PBEsol gives α-Ti (P63/mmc) a directionally averaged bare plasma frequency of 3.949 eV, an unscreened plasma energy in the basal plane of 3.913 eV, an ω<sub>p</sub> ∥ c of 4.019 eV, an orientationally averaged ρλ figure of merit of 11.34 10⁻¹⁶ Ω m², a product of resistivity and electron mean free path in the ab plane of 12.35 10⁻¹⁶ Ω m² and a ρλ figure of merit for c-axis transport of 9.743 10⁻¹⁶ Ω m². When Ti (P63/mmc) is measured, the plasma energy is 2.52 eV (Drude fit by eye to infrared optical constants).